First-principles data

GGA-PBEsol predicts that ZrLa2MgO6 (R-3) (remark: without LO-TO splitting) has a highest phonon wavenumber at q = 0 (without LO–TO splitting) of 696 cm⁻¹.
HSE predicts that In2Au3Co3 (Pm) has a DOS near EF (about ±0.4 eV) of 0.283 states/eV per atom and a largest on-site spin moment of 1.960 μB.
optB88-vdW predicts that AlIrTiCa (P4/nmm) (remark: doubtful: it includes the strain energy of another functional's geometry) has a relative energy vs. F-43m ordering of 82.19 meV/atom.
In experiments on SiI4 (Pa-3), the volume is 42.98 Å³/atom (diffraction). r2SCAN+D3(BJ) predicts that silicon tetraiodide (I-42m) has a cell volume per atom of 43.5 Å³/atom.
Experiment gives Bi2Se2Te (R-3m) a volume of 29.43 Å³/atom (diffraction). rev-vdW-DF2 gives skippenite (Bi2Se2Te) (R-3m) a cell volume per atom of 30.8 Å³/atom.
sX-LDA gives HRhS2 (Pmn21) (-1.6% biaxial strain in the (010) plane) (remark: doubtful: the k-points may have missed a band edge, or a crossing of bands) a calculated electronic band gap of 1.41 eV.
AM05 predicts that HgPb2SeTe2 (Imm2) (remark: doubtful: it includes the strain energy of another functional's geometry) has an E_f of -0.26 eV atom⁻¹.
LDA gives SnTi3C (Pm-3m) a cell volume per atom of 14.5 Å³/atom.
Measurements on Pt2Si (I4/mmm) find a = 3.933, c = 5.91 Å (α, ZrH2 type, at 34 at.% Si) and a density of 16.268 g/cm³ (X-ray). r²SCAN gives tetragonal diplatinum silicide a length of lattice vector a of 3.942 Å, a cell parameter along the c axis of 5.964 Å, a theoretical density of 14.99 g/cm3, a mean nearest-neighbor separation of 2.472 Å, a shortest bond length from Si to its first coordination sphere of 2.472 Å and a d_max from Si to its first coordination shell of 2.472 Å.
GGA-PBEsol gives ordered SrZnSi0.5Ge0.5 (P-6m2) an E_f of -0.50 eV atom⁻¹.
In the lab, unstrained PdSe2 (distorted pyrite-type orthorhombic, Pbca) shows a density of 6.77 g/cm³. r²SCAN gives 1T-palladium diselenide (P-3m1) (uniaxial strain ∥ [1-100]: +2%) a length of lattice vector a of 3.810 Å, a cell parameter along the c axis of 4.979 Å, a theoretical density of 7.111 g/cm3, a mean nearest-neighbor separation of 2.528 Å, a shortest bond length from Se to its first coordination sphere of 2.528 Å and a d_max from Se to its first coordination shell of 2.546 Å.
HSE gives Au2Pb5 (R-3m) (at 1.5 GPa) a cell volume per atom of 28.4 Å³/atom.
HSEsol predicts that C18H14O2S2 (P-1) has a calculated electronic band gap of 1.31 eV.
HSE gives Co4Sc5Sb (P4/mmm) (NM calculation) a DOS near EF (about ±0.4 eV) of 0.242 states/eV per atom.
r²SCAN predicts that ordered Sr0.25Ba0.75TiO3 (Amm2) has an electron effective mass of 0.66 mₑ.
GGA-PBEsol gives CdZr2C (P63/mmc) a calculated electronic band gap of 0.00 eV.
r2SCAN+D3(BJ) gives AuLiF2 (R-3m) an electron effective mass of 1.10 mₑ.
r²SCAN gives plutonium dodecaboride (Fm-3m) a cell volume per atom of 8.0 Å³/atom.
PET-MAD-S 1.6 (machine-learned potential) predicts that Al2CuAsSe2 (I-4m2) has a C44 of 42.35 GPa, a νH of 0.292, a longitudinal wave speed cL in a polycrystal of 4.994 km s⁻¹, a transverse acoustic velocity vT in polycrystalline form of 2.705 km s⁻¹ and a Debye temperature derived from elastic moduli of 320.5 K.
rVV10 predicts that C4O2Se4 (P21/c) has an electron effective mass of 1.73 mₑ.
GGA-PBEsol gives Ge4STe3 (R3m) a cell volume per atom of 24.9 Å³/atom.
PBEsol+DMFT predicts that WMn2In (P4/mmm) has a long-time d-shell moment in the paramagnet (maximum over sites) of 0.751 μB, a largest instantaneous d-shell magnetic moment of 2.070 μB and a quasiparticle mass enhancement 1/Z of 1.826.
HSE gives Cs2Lu2Bi2S (I4/mmm) (+2.4% uniaxial strain along [100], other dimensions held) a DOS near EF (about ±0.2 eV) of 0.190 states/eV per atom.
SevenNet-l3i5 (machine-learned potential) predicts that Zn5MgSe4Te2 (P31m) has a C44 of 14.94 GPa, a νH of 0.338, a longitudinal wave speed cL in a polycrystal of 3.890 km s⁻¹, a transverse acoustic velocity vT in polycrystalline form of 1.922 km s⁻¹ and a Debye temperature derived from elastic moduli of 216.2 K.
GGA-PBEsol gives InSrPbSbO6 (F-43m) (remark: without LO-TO splitting) a highest phonon wavenumber at q = 0 (without LO–TO splitting) of 803 cm⁻¹.
PET-MAD-S 1.6 (machine-learned potential) gives InGa6As5Bi2 (Imm2) (+0.75% biaxial strain in the (001) plane) a cell volume per atom of 26.2 Å³/atom.
WC predicts that TiCaCl6 (R-3m) (remark: doubtful: it relaxed to a cell whose proportions differ from the given one's by over 8%) has an E_f of -1.99 eV atom⁻¹.
DD-r2SCANH gives C7H4BrNS (P21) a calculated minimum vertical band gap of 4.766 eV.
rVV10 gives C6H6F8O6 (C2/c) (at a pressure of 4 GPa) a d_max from C to its first coordination shell of 1.381 Å and a volume change of -14.49 %.
GGA-PBEsol predicts that ordered Cd0.25Mg0.75S0.625Te0.375 (P3m1) (+1% (0001) biaxial strain, out-of-plane dimension fixed) has a hole effective mass (harmonic mean over directions) of 0.332 mₑ, an elastic strain energy of 1.622 meV/atom and an average of the two in-plane principal stresses (tension taken as positive) of 1.052 GPa.
In the lab, ZnLi2GeS4 (Pc) shows a volume of 19.84 Å³/atom (296 K, diffraction). PET-OMAD-S (machine-learned potential) gives ZnLi2GeS4 (Pmn21) a cell volume per atom of 19.6 Å³/atom.
r²SCAN predicts that CdV5C2 (Immm) has a DOS near EF (about ±0.2 eV) of 0.513 states/eV per atom.